RPA@r²SCAN run on VCoSi in P63/mmc finished: ΔHf = -0.4 eV per atom
DFT (r2SCAN) run on hexagonal InTlSb4 in P6/mmm, (1+1) SL finished: mean atomic volume = 29 Å³ per atom
DFT (r2SCAN) run on trigonal Ir2NbTiSiGe in P3m1, (1+1) SL (remark: doubtful: the cells may differ in a second way, such as a distortion that only some of them made, so their differences needn't come from the stated change) finished: density of states within about 0.4 eV of the Fermi energy = 0.430 states/eV per atom
DFT (PBEsol) run on La2Co2NiPt in Pmma, 1 + 1 superlattice finished: D_calc = 9.308 g/cc, avg. NN distance rNN = 2.537 angstrom, a = 4.027 angstrom, lattice parameter b = 8.095 angstrom, c = 7.108 angstrom, average bond length from Ni to its 3 closest atoms = 2.394 angstrom
SevenNet-l3i5 (machine-learned potential) run on rhombohedral Rh3Co3V2 in R-3m, (1+1) SL finished: mean atomic volume = 13 Å³ per atom
PET-OMat-S (machine-learned potential) run on orthorhombic AlAuPt in Cmme, (2+2) SL finished: ΔHf = -0.6 eV per atom
DFT-LDA run on Au in Im-3m finished: mean atomic volume = 17 Å³ per atom; vs experiment: Au (Fm-3m): volume 16.88 Å³/atom (293 K, diffraction)
DFT (r2SCAN) run on cubic FeMoTi6 in Pm-3 finished: density of states within about 0.4 eV of the Fermi energy = 1.643 states/eV per atom